Computed values

[PET-OMat-S (machine-learned potential)] tetragonal TaNi intermetallic (P4/nmm): cell volume per atom = 14.5 Å^3/atom
[rigid-ion Morse (force field)] cubic barium zirconium titanium oxide (Ba₂ZrTiO₆) (Fm3̄m), [111] axis strained uniaxially by +0.75%: cell volume per atom = 13.8 Å^3/atom
[DFT-r2SCAN] tetragonal Zn₄S₃Se (P4̄m2), under 16 GPa: cell volume per atom = 17.4 Å^3/atom
[DFT-PBEsol] rhombohedral Hf₂Nb₅ intermetallic (R3̄m): cell volume per atom = 18.5 Å^3/atom
[DFT-r2SCAN] Nb5Si (Cmmm): cell volume per atom = 17.2 Å^3/atom
[rVV10] monoclinic N₂SeS₂O₂ (C2/c), under 1 GPa: cell volume per atom = 16.6 Å^3/atom
[DFT-r2SCAN] Rb2CdO2 (I4/mmm): cell volume per atom = 24.5 Å^3/atom
[optPBE-vdW] tetragonal RuAl intermetallic (P4₂/mmc): cell volume per atom = 14.4 Å^3/atom; vs expt.: RuAl (Pm-3m): volume 13.39 Å³/atom (diffraction)
[vdW-DF3-opt2] monoclinic Y₁₀PN (P2/m): cell volume per atom = 27.9 Å^3/atom
[WC] K2NiF4-type Rb2ZnF4 (I4/mmm): cell volume per atom = 16.6 Å^3/atom
[r²SCAN-L] GaAl5N6 (P31m): cell volume per atom = 10.6 Å^3/atom
[DFT-r2SCAN] tetragonal calcium yttrium ruthenium silicide (CaYRu₂Si₂) (P4mm): cell volume per atom = 19.5 Å^3/atom
[DFT-r2SCAN] SiO2 (C2), +1.5% uniaxial strain along [100]: cell volume per atom = 17.1 Å^3/atom; vs expt.: unstrained SiO2 (P3121): volume 12.56 Å³/atom (diffraction)
[DFT-r2SCAN] orthorhombic AlInGa₂As₃Sb (Amm2): cell volume per atom = 25.7 Å^3/atom
[r²SCAN+rVV10] hcp In: cell volume per atom = 25.9 Å^3/atom; vs expt.: In (I4/mmm): volume 25.49 Å³/atom (diffraction)
[DFT-r2SCAN] tetragonal cadmium mercury sulfide (CdHgS₂) (I4̄2d), biaxial ε∥ = +0.5%, (100) plane: cell volume per atom = 25.8 Å^3/atom